Q: What does r2SCAN meta-GGA give for rhombohedral SRO (SrRuO$_3$) (R$\bar{3}$c, #167) (remark: metallic, and in good metals electrons carry most of the heat)?
A: The bulk over shear modulus is 2.74, the longitudinal sound speed is 6.60 km/s, the transverse sound speed is 3.27 km/s, the mean sound speed is 3.67 km/s, the Debye temperature is 475 K and the minimum lattice thermal conductivity is 1.4 W/(m K).
Measurements on SrRuO3 (Pnma) find a longitudinal speed of sound of 6.312 km/s (polycrystal, 295 K, experimental column of Table IV), a transverse speed of sound of 3.083 km/s (polycrystal, 295 K, experimental column of Table IV) and a Debye temperature of 448 K (polycrystal, from elastic constants, speeds of sound).

Q: What does r²SCAN+U give for monoclinic Tl$_2$PbV$_3$F$_{12}$ (C2/m, #12)?
A: The states at the Fermi level per eV per atom of its element (Tl 6s) is 0.00, the states at the Fermi level per eV per atom of its element (Tl 6p) is 0.012, the states at the Fermi level per eV per atom of its element (Pb 6s) is 0.00, the states at the Fermi level per eV per atom of its element (Pb 6p) is 0.014, the states at the Fermi level per eV per atom of its element (V 3d) is 1.01 and the states at the Fermi level per eV per atom of its element (F 2p) is 0.029.